Calculated properties

According to GGA-PBE, ScPtSi (#62) has a formation energy per atom of -1.2 eV per atom.
According to r2SCAN meta-GGA, Ca2MgCd (#123) has a formation energy per atom of -0.2 eV per atom.
According to r2SCAN meta-GGA, La7Lu (Fm-3m) has a formation energy per atom of 0.0 eV per atom.
At the r2SCAN meta-GGA level, Nb6SnSb (#200) shows a formation energy per atom of -0.3 eV per atom.
According to rev-vdW-DF2, Nb2O4IBr (Pm) has a formation energy per atom of -2.2 eV per atom.
At the HSE06 hybrid DFT level, MgSb2O6 (#162) shows a formation energy per atom of -1.7 eV per atom. When MgSb2O6 (P42/mnm) is measured, the formation enthalpy is -1733 kJ/mol (at 298 K, from the Gibbs energy and entropy).
At the r²SCAN+rVV10 level, NaBa2O (Cmme) shows a formation energy per atom of -1.4 eV per atom.
At the r2SCAN meta-GGA level, Ti5CuSb3 (#193) shows a formation energy per atom of -0.5 eV per atom.
At the r²SCAN+rVV10 level, Cs4Ag3AuI8 (Pm) shows a formation energy per atom of -1.0 eV per atom.
At the r²SCAN+rVV10 level, BSeCl (#38) shows a formation energy per atom of -0.6 eV per atom.
According to r2SCAN meta-GGA, Pt2ZnGe2 (P-3m1) has a formation energy per atom of -0.3 eV per atom.
According to r2SCAN meta-GGA, Pd3TlInSe2 (#166) has a formation energy per atom of -0.4 eV per atom.
According to r²SCAN+rVV10, ZrNI (#14) has a formation energy per atom of -1.7 eV per atom.
At the r²SCAN+rVV10 level, LaSbTe (#129) shows a formation energy per atom of -1.5 eV per atom.
According to r2SCAN meta-GGA, MoC (R3m) has a formation energy per atom of 0.0 eV per atom. In experiments on MoC (simple hexagonal, P-6m2), the formation enthalpy is -8.4 kJ/mol (298 K).
At the r²SCAN+rVV10 level, Y2C2HCl (#12) shows a formation energy per atom of -1.1 eV per atom.